Simulation summary

According to LAK, Sn₂GeN (space group P6₃/mmc, #194) has a computed E_gap of 0.00 eV.
At the GW (G0W0 from r2SCAN) level, alpha-GeSe (space group Pnma) (+0.75% uniaxial strain along [010]) shows a computed E_gap of 1.37 eV. In experiments on unstrained GeSe (Pnma), the band gap is 1.2 eV (optical).
According to HSEsol, TiWCo5Pt (space group Pmm2) has a computed E_gap of 0.00 eV.
At the r²SCAN level, WAu₅ (space group P6̄2m, #189) (biaxially strained by +2.4% in the (0001) plane) shows a computed E_gap of 0.00 eV.
According to DFT-LDA, Nb8Co4SnSb3 (space group Cm) (-2.4% biaxial strain in the (100) plane) has a computed E_gap of 0.00 eV.
According to HSE, Sn2BiNbO6 (space group R3) (+4.5% uniaxial strain along [11-20]) has a computed E_gap of 2.64 eV.
According to HSE, Ba2CuAgSb2 (space group P-6m2) (+2% uniaxial strain along [11-20], other dimensions held) has a computed E_gap of 0.42 eV.
According to GGA-PBEsol, BiVCl₆ (space group R3̄, #148) (+2% uniaxial strain parallel to [0001]) has a computed E_gap of 0.00 eV.
According to PBEsol+D3, AlIn₂Se₃ (space group P1, #1) (+1.2% uniaxial strain parallel to [010]) has a computed E_gap of 0.82 eV.
According to vdW-DF3-opt1, tetragonal CaTiO₃ (space group I4/mcm, #140) has a computed E_gap of 2.33 eV. Experiment gives CaTiO3 (Pnma) a band gap of 3.5 eV (approximate value).
According to WC, YAgSn (space group P6₃mc, #186) (biaxially strained by +3.6% in the (0001) plane, cell otherwise fixed) has a computed E_gap of 0.00 eV.
According to HSE, Ti₂WHf₃ (space group P4/mmm, #123) has a computed E_gap of 0.00 eV.